DFT results

According to PET-MAD-S 1.6 (machine-learned potential), Zr substituting for Y (Zr_Y) in cubic Laves phase Ir2Y (1 in 8) has a substitution energy of 0.46 eV.
At the DFT-PBE level, the (001) facet of GeSiO4 in P2_1, #4 (21.4 Å film) shows a mean distance to the nearest neighbour of 1.673 Å, a distance between the film's outermost nuclei of 21.11 Å and a shortest distance between two atoms of 1.634 Å.
According to DFT (LDA), Sb substituting for Si (Sb_Si) (site 2 of 3) in SnSi3C4 in P3m1, #156 (1 in 12) has a calculated widest gap near the Fermi level of 0.919 eV and a calculated gap between filled and empty levels of 0.000 eV.
According to DFT-PBE, the (311) facet of fcc copper (14.0 Å film) has a work function of 4.12 eV. In experiments on it, the work function is 4.42 eV ((311) face).